Calculated properties

spinel Cr₂CdSe₄ [Fd-3m, No. 227]
functional: HSE06+D3
remark: D3 may have made this false
theoretical bandgap: 1.3 eV
measured: band gap = 1.16 eV (20 K)

Zn₂P₂S₆ [C2/m, No. 12]
functional: r²SCAN0
theoretical bandgap: 4.2 eV
measured: optical gap = 3.4 eV